crystal & symmetry & case & functional & remark & result & observed \\
\hline
orthorhombic MgPtIn$_2$ intermetallic & Cmcm & - & DFT-r2SCAN & - & bulk modulus 89 GPa & - \\
orthorhombic Rb$_2$SrMgBi$_2$ intermetallic & Pmc2$_1$ & - & r2SCAN+rVV10 & - & net moment 0.00 μB per atom & - \\
CuMnF6 & P-1 & - & DFT-r2SCAN & - & density 4.22 g/cm³; energy above competing phases -63 meV/atom; cohesive energy 3.90 eV/atom & - \\
trigonal thallium sulfide Tl$_2$S & P$\bar{3}$m1 & - & r2SCAN+rVV10 & - & volume 30.0 Å³ per atom & volume = 28.71 Å³/atom (diffraction) \\
tetragonal rubidium manganese fluoride RbMnF$_5$ & P4/mmm & - & r2SCAN+U & - & density 3.34 g/cm³; energy above competing phases 54 meV/atom & - \\
Ba3CdTiN4 & P4/nmm & no spin & DFT-r2SCAN & - & calculated least direct gap 0.61 eV & - \\
tetragonal tantalum phosphide TaP & I4$_1$md & - & DFT-r2SCAN & - & shear modulus 128 GPa; Young's modulus 320 GPa & - \\
triclinic lithium vanadium oxide Li$_3$V$_5$O$_8$ & P1 & - & r2SCAN+U & - & net moment 0.12 μB per atom & - \\
tetragonal potassium magnesium nitride KMg$_4$N$_3$ & P4/mmm & - & DFT-r2SCAN & - & net moment 0.00 μB per atom & - \\
hexagonal potassium gold telluride KAuTe & P$\bar{6}$m2 & - & DFT-PBE & - & volume 33.1 Å³ per atom & KAuTe (P63/mmc): volume = 30.36 Å³/atom (diffraction) \\
RbNiF3 & P63/mmc & - & r2SCAN+U & the magnetic order is undecided & net moment 0.40 μB per atom & RbNiF3 (6H, P63/mmc): saturation moment per atom = 0.152 μB \\
monoclinic magnesium manganese tungsten bromide MgMnWBr$_7$ & P2/c & element: W & PBEsol+U+V (U and V by linear response) & - & band gap by PBEsol+U+V 3.09 eV & - \\
TiCl3 & P-1 & - & r2SCAN+U & - & largest atomic moment 0.81 μB; magnetisation 0.00 T & - \\
BaGa2O4 & Ama2 & - & r2SCAN+U & - & net moment 0.00 μB per atom & - \\
hexagonal lithium zinc phosphide LiZnP & P6$_3$mc & - & DFT-r2SCAN & - & energy of formation -0.61 eV per atom & - \\
trigonal Ba1 Ge2 Se6 Zn1 & P3$_1$ & non-spin-polarized & HSEsol & - & volume 26.2 Å³ per atom & - \\